| Compound | Symmetry | Case | Functional | Remark | Result | lab value |
|---|---|---|---|---|---|---|
| Rb2Sb2SSe3 | P1 | - | DFT (r2SCAN) | - | calculated largest spacing between adjacent energy levels near the Fermi level 1.750 eV; calculated highest occupied to lowest unoccupied eigenvalue gap 1.750 eV | - |
| Zn2SeTe | P3m1 | neutral tellurium vacancy (site 3 of 4), 48-atom supercell | r2SCAN0 | - | calculated largest spacing between adjacent energy levels near the Fermi level 2.180 eV; calculated highest occupied to lowest unoccupied eigenvalue gap 2.180 eV | undoped ZnSe0.5Te0.5 (alloy, F-43m): band gap = 2.12 eV |
| Al3GaSb4 | Cc | zinc atom occupying an aluminum lattice site (site 1 of 3), 1 out of 12 | BLYP | - | calculated largest spacing between adjacent energy levels near the Fermi level 0.916 eV; calculated highest occupied to lowest unoccupied eigenvalue gap 0.000 eV | - |
| Ba2TlNbO6 | C2/m | Cl substituting for O (4-fold site), 1 in 24 | hybrid DFT (HSE06) | - | calculated largest spacing between adjacent energy levels near the Fermi level 2.129 eV; calculated highest occupied to lowest unoccupied eigenvalue gap 0.000 eV | - |
| t-zirconia | - | - | PBE0 | - | calculated largest spacing between adjacent energy levels near the Fermi level 6.492 eV; calculated highest occupied to lowest unoccupied eigenvalue gap 6.492 eV | band gap = 5.8 eV (tetragonal) |
| La2HfO5 | Cmcm | neutral La-on-Hf antisite, 48-atom cell | hybrid DFT (HSE06) | - | calculated largest spacing between adjacent energy levels near the Fermi level 4.960 eV; calculated highest occupied to lowest unoccupied eigenvalue gap 0.000 eV | - |
| nevskite (bismuth monoselenide) | P-3m1 | - | hybrid DFT (HSE06) | - | calculated largest spacing between adjacent energy levels near the Fermi level 0.251 eV; calculated highest occupied to lowest unoccupied eigenvalue gap 0.251 eV | - |
| H2MoO3Cl2 | Pmn21 | niobium atom occupying a molybdenum lattice site, 1 out of 4 | hybrid DFT (HSE06) | doubtful | calculated largest spacing between adjacent energy levels near the Fermi level 1.621 eV | - |
| CdZn3Se4 | Pmm2 | Li substituting for Zn (site 2 of 2), 1 in 12 | hybrid DFT (HSE06) | - | calculated largest spacing between adjacent energy levels near the Fermi level 2.168 eV; calculated highest occupied to lowest unoccupied eigenvalue gap 0.000 eV | CdZn3Se4 (alloy, F-43m): band gap = 2.46 eV (film, 15 K, photoluminescence) |
| Pb4SSe2Te | Cmmm | - | TASK | - | calculated largest spacing between adjacent energy levels near the Fermi level 1.303 eV; calculated highest occupied to lowest unoccupied eigenvalue gap 1.303 eV | - |
| PbSrTeO6 | P312 | neutral oxygen vacancy, 27-atom supercell | DSH+SOC | - | calculated largest spacing between adjacent energy levels near the Fermi level 4.075 eV; calculated highest occupied to lowest unoccupied eigenvalue gap 4.075 eV | - |
| W2Ba3O9 | R-3c | lutetium atom occupying a barium lattice site, 1 out of 6 | hybrid DFT (HSE06) | - | calculated largest spacing between adjacent energy levels near the Fermi level 4.099 eV; calculated highest occupied to lowest unoccupied eigenvalue gap 0.815 eV; total magnetic moment per cell 1 Bohr magnetons; maximum local spin moment 0.212 Bohr magnetons | - |
| ZrHf4STe9 | - | neutral tellurium vacancy (site 7 of 9) in a sheet, 30-atom supercell | DFT (r2SCAN) | - | calculated largest spacing between adjacent energy levels near the Fermi level 0.397 eV; calculated highest occupied to lowest unoccupied eigenvalue gap 0.000 eV | - |
| CoTeMoO6 | - | neutral cobalt vacancy in a sheet, 36-atom supercell | HISS | not the ground state; doubtful | calculated largest spacing between adjacent energy levels near the Fermi level 2.196 eV | - |
| BaH2O7Cl2 | C2/c | Se substituting for O (site 4 of 4), 1 in 14 | rev-vdW-DF2 | - | calculated largest spacing between adjacent energy levels near the Fermi level 2.554 eV; calculated highest occupied to lowest unoccupied eigenvalue gap 2.554 eV | - |
| Zn2HgTe3 | Cm | chlorine atom occupying a tellurium lattice site (site 1 of 6), 1 out of 18 | hybrid DFT (HSE06) | - | calculated largest spacing between adjacent energy levels near the Fermi level 1.198 eV; calculated highest occupied to lowest unoccupied eigenvalue gap 0.000 eV | - |
| K2BC3N3 | Fdd2 | - | hybrid DFT (HSE06) | - | calculated largest spacing between adjacent energy levels near the Fermi level 4.414 eV; calculated highest occupied to lowest unoccupied eigenvalue gap 3.490 eV | - |
| YGe2NbO8 | I-4m2 | silicon atom occupying a germanium lattice site (site 1 of 2), 1 out of 8 | hybrid DFT (HSE06) | - | calculated largest spacing between adjacent energy levels near the Fermi level 4.483 eV; calculated highest occupied to lowest unoccupied eigenvalue gap 4.483 eV | - |
| Al2Ga2AsSb3 | Pmm2 | - | hybrid DFT (HSE06) | - | calculated largest spacing between adjacent energy levels near the Fermi level 0.848 eV; calculated highest occupied to lowest unoccupied eigenvalue gap 0.848 eV | - |
| BeO | F-43m | N substituting for O, 1 in 27 | hybrid DFT (HSE06) | - | calculated largest spacing between adjacent energy levels near the Fermi level 6.032 eV; calculated highest occupied to lowest unoccupied eigenvalue gap 1.341 eV; total magnetic moment per cell 1 Bohr magnetons; maximum local spin moment 0.512 Bohr magnetons | undoped BeO (P63mc): band gap = 10.4 eV |
| GaIn3Te2Se2 | P3m1 | - | HSE06+D3(BJ) | - | calculated largest spacing between adjacent energy levels near the Fermi level 0.589 eV; calculated highest occupied to lowest unoccupied eigenvalue gap 0.589 eV | - |
| BiTe2 | C2/m | - | HSE06+D3(BJ) | - | calculated largest spacing between adjacent energy levels near the Fermi level 0.651 eV; calculated highest occupied to lowest unoccupied eigenvalue gap 0.651 eV | - |
| Ruddlesden–Popper Mn2Ca3O7 | Cmc21 | fluorine atom occupying an oxygen lattice site (site 3 of 4), 1 out of 28 | DFT (r2SCAN) | not the ground state | calculated largest spacing between adjacent energy levels near the Fermi level 0.667 eV; calculated highest occupied to lowest unoccupied eigenvalue gap 0.000 eV | undoped Mn2Ca3O7 (Cmc21): band gap = 1.29 eV (polycrystal, 295 K, diffuse reflectance) |
| chalcopyrite ZnSiAs2 | I-42d | Co substituting for Zn, 1 in 8 | DFT-PBEsol | doubtful | calculated largest spacing between adjacent energy levels near the Fermi level 0.228 eV | undoped ZnSiAs2 (chalcopyrite, I-42d): band gap = 1.7 eV (298 K) |
| AlScN2 | Pmc21 | - | AK13 | - | calculated largest spacing between adjacent energy levels near the Fermi level 2.363 eV; calculated highest occupied to lowest unoccupied eigenvalue gap 2.363 eV | - |
| monoclinic Cu2SiS3 | - | gallium atom occupying a silicon lattice site, 1 out of 6 | hybrid DFT (HSE06) | - | calculated largest spacing between adjacent energy levels near the Fermi level 2.378 eV; calculated highest occupied to lowest unoccupied eigenvalue gap 0.000 eV | undoped Cu2SiS3 (Cc): band gap = 2.56 eV (powder) |
| alpha-yttrium fluorosulfide | P4/nmm | arsenic atom occupying a sulfur lattice site, 1 out of 8 | hybrid DFT (HSE06) | - | calculated largest spacing between adjacent energy levels near the Fermi level 0.894 eV; calculated highest occupied to lowest unoccupied eigenvalue gap 0.894 eV; total magnetic moment per cell 1 Bohr magnetons; maximum local spin moment 0.510 Bohr magnetons | - |
| Th3P4-type hafnium(IV) nitride | - | zinc atom occupying a hafnium lattice site, 8.33% Zn substitution | hybrid DFT (HSE06) | - | calculated largest spacing between adjacent energy levels near the Fermi level 2.136 eV; calculated highest occupied to lowest unoccupied eigenvalue gap 0.000 eV | undoped Hf3N4 (I-43d): band gap = 1.8 eV (at an unstated temperature, by x-ray absorption and emission) |
| B3 beryllium selenide | - | silver atom occupying a beryllium lattice site, 1 out of 27 | DFT-PBEsol | - | calculated largest spacing between adjacent energy levels near the Fermi level 2.092 eV; calculated highest occupied to lowest unoccupied eigenvalue gap 0.000 eV | undoped BeSe (adamantine, F-43m): band gap = 4.3 eV (300 K) |
| pyrite-type zinc peroxide | - | - | DD-r2SCANH | - | calculated largest spacing between adjacent energy levels near the Fermi level 5.842 eV; calculated highest occupied to lowest unoccupied eigenvalue gap 5.842 eV | ZnO2 (Pa-3): band gap = 4.5 eV (nanostructure, optical measurement) |
| Zn3Si3WO12 | R3 | Ga substituting for Zn, 1 in 6 | hybrid DFT (HSE06) | - | calculated largest spacing between adjacent energy levels near the Fermi level 3.281 eV; calculated highest occupied to lowest unoccupied eigenvalue gap 1.563 eV; total magnetic moment per cell 1 Bohr magnetons; maximum local spin moment 0.430 Bohr magnetons | - |
| InP (indium phosphide) | - | strontium atom occupying an indium lattice site, 1 out of 16 | hybrid DFT (HSE06) | - | calculated largest spacing between adjacent energy levels near the Fermi level 1.307 eV; calculated highest occupied to lowest unoccupied eigenvalue gap 0.000 eV | undoped InP (F-43m): band gap = 1.35 eV (300 K) |